Crystal  Space group  Case  Method  Remark  Result  lab value
orthorhombic AgCNS  -  vanadium dopant on an Ag site, 1 in 8  TASK  -  cell spin magnetic moment 4 μB; maximum spin magnetic moment on a single atom 2.904 μB  -
Sc2S3  Fddd, #70  -  DFT-PBEsol  -  calculated largest Eg near the Fermi energy 0.822 eV; calculated energy gap between occupied and unoccupied states 0.822 eV  band gap = 2.53 eV (powder, diffuse reflection spectroscopy)
Co2Pd3  R-3m, #166  -  MEAM (force field)  without LO-TO splitting  highest phonon wavenumber at q = 0 (without LO–TO splitting) 309 cm⁻¹  -
Hf2AgCu  P4mm, #99  -  optB88-vdW  -  density of states within about 0.4 eV of the Fermi energy 0.516 states/eV per atom  -
CuPt-ordered GaP0.5As0.5  -  neutral interstitial Li atom, 28-atom cell, from the pure elements  PBEsol+D3(BJ)  -  formation energy E_f 0.3 eV  -
In3Ga3N5As  P3m1  P substituting for N (site 2 of 5), 1 in 20  DFT-r2SCAN  -  substitution energy E_sub 1.1 eV  -
Be2Zn5S4Se3  R3m, #160  Sb dopant on a Se site (site 1 of 3), 1 in 9  DFT-HSE06  -  calculated largest Eg near the Fermi energy 1.717 eV; calculated energy gap between occupied and unoccupied states 0.000 eV  -
ordered V3W0.5Mo0.5  Amm2, #38  neutral vanadium vacancy (site 2 of 4), 32-atom cell  DFT-r2SCAN  -  average outward movement of the atoms coordinating the defect site -0.018 Å; largest atomic shift in the host crystal 0.092 Å  -